Simulation summary

zinc aluminate spinel (Fd-3m), Fe at the Al position, substituted fraction x = 1/16
functional: r2SCAN+rVV10
calculated maximum gap around the Fermi energy: 1.872 eV
calculated electronic gap between occupied and empty levels: 1.872 eV

tetragonal BeCu2SnSe4 (I-4), Pb at the Sn position, substituted fraction x = 1/4
functional: HSE06
remark: doubtful
calculated maximum gap around the Fermi energy: 0.579 eV

monoclinic Ca4Bi6O13 (Pm)
functional: evGW0@r2SCAN
calculated maximum gap around the Fermi energy: 3.114 eV
calculated electronic gap between occupied and empty levels: 3.114 eV
experiment: Ca4Bi6O13 (Amm2): band gap 2.82 eV (powder, diffuse reflectance)

rhombohedral SrBiO3 (R3), N at the O position (site 1 of 2), 4.17% N doping
functional: optPBE-vdW
calculated maximum gap around the Fermi energy: 0.739 eV
calculated electronic gap between occupied and empty levels: 0.266 eV